DFT (PBEsol) run on TiPdSi2 (space group P21/m) finished: volume = 14.7 Å³/atom
DFT (PBEsol) run on orthorhombic ordered Hf0.5Zr0.5O2 (space group Pmmn), under 8 GPa finished: volume = 10.5 Å³/atom
MACE-MPA-0 (machine-learned potential) run on trigonal B2NP (space group P3m1) finished: volume = 9.1 Å³/atom
DFT (PBEsol) run on rhombohedral ordered Ta0.5Nb0.5Si (space group R-3m) finished: volume = 16.6 Å³/atom
MACE-MPA-0 (machine-learned potential) run on alpha-Fe2O3 (space group R-3c), +4.5% biaxial strain in the (0001) plane finished: volume = 11.3 Å³/atom; vs experiment: unstrained Fe2O3 (R-3c): volume = 10.09 Å³/atom (diffraction)
DFT (PBEsol) run on rock-salt TaC (space group Fm-3m), at 3 GPa finished: volume = 10.9 Å³/atom; vs experiment: TaC (Fm-3m) at ambient pressure: volume = 11.04 Å³/atom (diffraction)
LAK run on cubic YGa3 (space group Pm-3m) finished: volume = 20.2 Å³/atom
DFT (PBEsol) run on wurtzite GaSb (space group P63mc), -0.5% uniaxial strain along [11-20] finished: volume = 28.4 Å³/atom